Calculated properties

| compound | symmetry | case | measured | theory | result |
|---|---|---|---|---|---|
| PdCu2Sn4 | R-3m, No. 166 | - | - | DFT (PBEsol) | elastic stiffness constant C33 143.9 GPa; elastic stiffness constant C44 39.57 GPa; ν (Hill average) 0.344; longitudinal wave velocity of the polycrystalline aggregate 3.968 km s⁻¹; S-wave velocity of the polycrystalline material 1.936 km s⁻¹; ΘD (elastic) 238.4 K |
| SiC | Pnnm | at 6 GPa | SiC (51-layer polytype, R3m) at ambient pressure: volume 10.34 Å³/atom (diffraction) | Tersoff (force field) | atomic volume 10.2 Å3/atom |